Simulation summary

cubic RhCoBa₂O₆ [Fm3̄m] | r²SCAN+U | enthalpy of formation -1.93 eV per atom
MgO [Fm-3m], no spin | r2SCAN meta-GGA | enthalpy of formation -2.97 eV per atom [experimental value: MgO (Fm-3m): formation enthalpy -601.7 kJ/mol, or -3.1181 eV/atom (298 K, coarse-crystalline)]
KCuWS4 [I-4] | r2SCAN meta-GGA | enthalpy of formation -0.86 eV per atom
monoclinic MnSO₃F₂ [Cc] | r²SCAN+U | enthalpy of formation -2.02 eV per atom
rhombohedral Al₂GaCoO₆ [R3], no spin | r²SCAN+U | enthalpy of formation -2.52 eV per atom
cubic GaMnIr₂ [Fm3̄m] | r2SCAN meta-GGA | enthalpy of formation -0.50 eV per atom
hexagonal MgNa₂Si [P6₃/mmc] | r2SCAN meta-GGA | enthalpy of formation -0.09 eV per atom
CdAs2 [I4122] | r2SCAN meta-GGA | enthalpy of formation -0.15 eV per atom [experimental value: formation enthalpy -23.4 kJ/mol, or -0.08084 eV/atom (emf of a molten-salt cell)]
CsCrVCl6 [P3m1] | r²SCAN+rVV10 | enthalpy of formation -1.84 eV per atom
hexagonal Be₃FeTc₂ [P6₃/mmc], no spin | r2SCAN meta-GGA | enthalpy of formation -0.23 eV per atom
hexagonal CoNbB [P6̄2m] | r2SCAN meta-GGA | enthalpy of formation -0.56 eV per atom
tetragonal IrSrGeSb₂ [I4mm] | r2SCAN meta-GGA | enthalpy of formation -0.55 eV per atom
triclinic CoAgNa₃O₄ [P1] | r2SCAN meta-GGA | enthalpy of formation -1.18 eV per atom
NaCuS [Cmcm] | r²SCAN+rVV10 | enthalpy of formation -0.73 eV per atom
Ag2S4O13 [C2] | r²SCAN+rVV10 | enthalpy of formation -1.09 eV per atom
monoclinic Be₇Co₂Si₂ [Pm] | DFT (PBE) | enthalpy of formation -0.19 eV per atom
orthorhombic Ir₃Li₂B₂ [Pbam] | DFT (PBE) | enthalpy of formation -0.43 eV per atom
tetragonal Mn₂Na₃GeP [P4mm] | DFT (PBE) | enthalpy of formation -0.09 eV per atom
tetragonal strontium hexafluorosilicate (SrSiF₆) [I4/m] | r²SCAN0 | enthalpy of formation -3.88 eV per atom
CuGeSiO5 [Imm2] | r²SCAN+rVV10 | enthalpy of formation -1.95 eV per atom
trigonal Bi₃IrRh₂Hf₃ [P3m1] | DFT (PBE) | enthalpy of formation -0.61 eV per atom
triclinic C₃H₂N₂Cl₁₂ [P1] | PBE+D3 | enthalpy of formation -0.20 eV per atom
monoclinic magnesium molybdate (MgMoO₄) [C2/m] | DFT (PBE) | enthalpy of formation -2.33 eV per atom [experimental value: MgMoO4 (monoclinic, C2/m): formation enthalpy -1400.4 kJ/mol (298 K)]
tetragonal strontium hydride chloride (SrHCl) [P4/nmm] | r²SCAN+rVV10 | enthalpy of formation -1.88 eV per atom
tetragonal CuNa₄O₄ [I4/m] | r²SCAN+rVV10 | enthalpy of formation -1.23 eV per atom
Ba2CaCl6 [Fm-3m] | DFT (PBE) | enthalpy of formation -2.37 eV per atom
trigonal Pb₃Tl₂Se₄ [P3̄m1] | r²SCAN+rVV10 | enthalpy of formation -0.59 eV per atom
Na5Hg3 [Pbam] | DFT (PBE) | enthalpy of formation -0.21 eV per atom
NiMn2FeO6 [P1] | r2SCAN meta-GGA | enthalpy of formation -1.79 eV per atom
orthorhombic Tc₂MoLi₄O₁₂ [Pnma] | r2SCAN meta-GGA | enthalpy of formation -1.98 eV per atom
tetragonal In₅Au₈Ag₂Gd₅ [I4/mmm] | r2SCAN meta-GGA | enthalpy of formation -0.67 eV per atom
tetragonal PdLi₂H₂ [I4/mmm] | r2SCAN meta-GGA | enthalpy of formation -0.47 eV per atom